Simulation summary

NbN (niobium(III) nitride) (P-62m) was studied in DFT (PBE), where its volume equals 11 Å³/atom. Experimentally, NbN (Fm-3m) has a volume of 10.52 Å³/atom (diffraction). CaLu2Co3Ga8 (Immm) was studied in DFT (PBE), where its volume equals 17 Å³/atom. Within r2SCAN+rVV10, gallium aluminum nitride (Ga<sub>6</sub>AlN<sub>7</sub>) (C2/m) is found to have a volume of 9 Å³/atom. NbP (niobium monophosphide) (I4<sub>1</sub>md) was studied in MACE-MPA-0 (machine-learned potential), where its volume equals 16 Å³/atom.